First-principles data

Formula & Symmetry & Method & Lattice constant a [Å] & b-axis length [Å] & Length of lattice vector c [Å] & experimental value \\
\hline
NaGe$_3$P$_3$ & Pmc2$_1$, #26 & revPBE+D3 & 3.605 & 8.099 & 10.144 & a = 3.628, b = 8.407, c = 10.332 Å (93 K, diffraction, on the paper's own axes) \\